Computed values

We ran HSE on Ba₂YO₄ (space group No. 139) (same cell size and shape as Ba₂InO₄) and found that its computed band gap is 0.0 eV.
We ran r2SCAN0 on In₂AlN₃ (space group No. 164) (-0.8% (0001) biaxial strain) and found that its computed band gap is 3.4 eV.
When NiPt4 (space group C2/m) is calculated with HSE, the computed band gap is 0.0 eV.
We ran GGA-PBEsol on Lu₃ScSe₃O₄ (space group No. 38) (remark: doubtful: the k-mesh, or the interpolation on it, may be too coarse) and found that its computed band gap is 0.4 eV.
We ran HSE on GaAl₅P₆ (space group No. 115) and found that its computed band gap is 2.3 eV.
When Nb3B2 (P4/mbm) is measured, the band gap is 0 eV (metallic, no gap). When Nb₃B₂ (space group No. 127) is calculated with HSE, the computed band gap is 0.0 eV.
We ran HSE06+D3(BJ) on Hf₂GeS₄Se₂ (space group No. 8) and found that its computed band gap is 0.9 eV.
When Sn₄S₂SeTe (space group No. 8) is calculated with HSE12s+SOC, the computed band gap is 0.0 eV.
When W₄NbC₅ (space group No. 38) is calculated with AM05, the computed band gap is 0.0 eV.
We ran r²SCAN on CdSn₂O₅ (space group No. 63) (same cell size and shape as ZnSn₂O₅) and found that its computed band gap is 1.5 eV.
We ran BLYP on YPdAl₅ (space group No. 123) (same cell size and shape as YNiAl₅) and found that its computed band gap is 0.0 eV.
Experimentally, unstrained InPS4 (I-4) has a band gap of 3.44 eV. We ran r²SCAN on InPS₄ (space group No. 82) (+0.5% axial strain in the [001] direction) and found that its computed band gap is 2.9 eV.